GFN1-xTB (tight binding) run on Al2B6N5P3 in P3m1, -1.5% biaxial strain in the (0001) plane finished: volume per atom = 9.5 Å³ per atom
LC-ωPBE run on 2H-tungsten disulphide, under uniaxial strain of +3% in the [11-20] direction finished: calculated smallest direct gap = 5.813 eV [experiment: unstrained WS2 (P63/mmc): smallest direct gap 1.97 eV (spectroscopic ellipsometry)]
LDA run on rhombohedral Hg3 Te4 Zn1 in R3m, #160 finished: frequency of the lowest Γ-point optical mode (negative values denote imaginary frequencies) = 18.90 1/cm
PBEsol run on monoclinic Co1 Ir3 Pt8 in C2/m, #12 finished: D(E) averaged from about 0.4 eV below to about 0.4 eV above EF = 1.357 states/eV per atom, degree of spin polarisation around EF = -11.39 %, G_Hill = 119.0 GPa, modulus of elasticity (Hill average) = 315.8 GPa, highest Γ-point phonon frequency of the simulation cell = 207.8 1/cm, largest local spin magnetic moment μ_spin = 2.010 μB
HISS run on Sr2PbSiCl2 in C2/c (remark: doubtful: the cell and its end members may not have kept one structure) finished: enthalpy of mixing ΔH_mix from the Immm end members Sr3SiCl2 and Pb3SiCl2 = -187.0 meV atom⁻¹
MACE-MPA-0 (machine-learned potential) run on orthorhombic Rh3 Ru5 in Amm2, #38 finished: frequency of the lowest Γ-point optical mode (negative values denote imaginary frequencies) = 113.6 1/cm
PET-OMAD-S (machine-learned potential) run on CuHg2GaS4 in I-4 finished: G_Hill = 21.96 GPa, modulus of elasticity (Hill average) = 59.58 GPa, C11 = 87.46 GPa, C12 = 61.97 GPa, C13 = 60.71 GPa, C33 = 82.48 GPa
PBEsol run on rhombohedral Ba1 Cu2 Ni1 in R3m, #160 finished: frequency of the lowest Γ-point optical mode (negative values denote imaginary frequencies) = 44.83 1/cm, ab-plane electron-phonon resistivity at 300 K = 9.044 μΩ·cm, phonon resistivity ρph parallel to c at T = 300 K = 43.43 μΩ·cm, electron-phonon coupling constant λ = 0.228, conduction-electron mean free path at 300 K = 10.69 nm
HSE06 run on orthorhombic Ca1 H5 K1 Na2 in Immm, #71 finished: calculated smallest direct gap = 4.245 eV
PBEsol run on tetragonal Hf2 Ni1 Ru1 in P4/mmm, #123 (remark: without LO-TO splitting) finished: top zone-centre optical mode = 187 1/cm
HSE06 run on tetragonal Nb1 Ru3 Ti2 in P4/mmm, #123 finished: C33 = 428.5 GPa, C44 = 99.95 GPa, VRH Poisson's ratio = 0.298, vL (polycrystal) = 6.609 km/s, vt (polycrystal) = 3.543 km/s, elastic-constant Debye temperature TD = 481.5 K
PET-OMat-S (machine-learned potential) run on monoclinic As2 B3 Ga1 P1 Sb1 in Cm, #8 finished: elastic-constant Debye temperature TD = 483.5 K
HSE06 run on monoclinic AgTaO3 (silver tantalate) in C2/m, #12, (010) in-plane biaxial strain of +1.6%, no out-of-plane cell relaxation finished: calculated bandgap = 3.20 eV
r2SCAN run on BiTlF6 in R-3, +1.2% biaxial strain in the (10-10) plane finished: E_strained − E_unstrained = 0.529 meV atom⁻¹, mean in-plane stress σ∥ (positive = tensile) = 0.411 GPa
PBEsol run on tetragonal I1 K2 Na1 O1 in P4/mmm, #123 (remark: doubtful) finished: directionally averaged hole effective mass (harmonic mean) = 1.227 m₀
AM05 run on Li3Lu2ScTe6 in P-31m finished: volume per atom = 26.3 Å³ per atom